First-principles data

rev-vdW-DF2 gives wurtzite BP (P63mc) an atomic volume of 11.7 Å³ per atom. In experiments on BP (F-43m), the volume is 11.77 Å³/atom (diffraction).
PET-OMAD-S (machine-learned potential) predicts that V2NbTa2C5 (Imm2, orthorhombic) has an incompressibility of 291 GPa.
DFT (PBEsol) predicts that BeMnN2 (P6_3/mmc, hexagonal) has an atomic volume of 7.0 Å³ per atom.
MACE-MPA-0 (machine-learned potential) predicts that MnCo3Pt2Pd2 (Pmmm, orthorhombic) has a polycrystalline shear modulus in the Voigt-Reuss-Hill approximation of 80.59 GPa, a VRH Young's modulus of 209.3 GPa, a Poisson's ratio from the Hill-averaged bulk and shear moduli of 0.299, a longitudinal sound velocity vl (polycrystalline) of 4.714 km s⁻¹, a polycrystalline shear wave velocity of 2.526 km s⁻¹ and an elastic Debye temperature θD of 350.9 K.
PBEsol+SOC predicts that a two-dimensional crystal of TiMo3Se4Te4 (same cell size and shape as Hf3TiSe4Te4) (remark: doubtful) has a valence band maximum below the vacuum level of 5.14 eV.
MACE-MPA-0 (machine-learned potential) predicts that Ga7P6As (Imm2, orthorhombic) has a polycrystalline shear modulus in the Voigt-Reuss-Hill approximation of 41.93 GPa, a VRH Young's modulus of 107.0 GPa, a Poisson's ratio from the Hill-averaged bulk and shear moduli of 0.276, a Vickers hardness predicted by an empirical model of 6.332 GPa, a longitudinal sound velocity vl (polycrystalline) of 5.691 km s⁻¹ and a polycrystalline shear wave velocity of 3.167 km s⁻¹.
DFT-LDA predicts that Hf3ZrO8 (C2/m, monoclinic) has a me* of 0.75 m₀.
r2SCAN meta-GGA gives In3AlN4 (Pm) (-2.25% uniaxial strain along [010]) a calculated minimum direct energy gap of 0.567 eV.
WC gives TaNbP2 (Imm2) a ΔEf of -1.06 eV per atom.
DFT (PBE) predicts that Hf2TiWSi4 (Pmmm, orthorhombic) (at p = 12 GPa) has a density of states within about 0.2 eV of the Fermi energy of 0.528 states/eV per atom.
PET-MAD-S 1.6 (machine-learned potential) predicts that SiIn (F-43m) has an atomic volume of 27.6 Å³ per atom.
HSE06 hybrid DFT predicts that Al6PAs3Sb2 (Pmm2, orthorhombic) has a calculated minimum direct energy gap of 1.516 eV.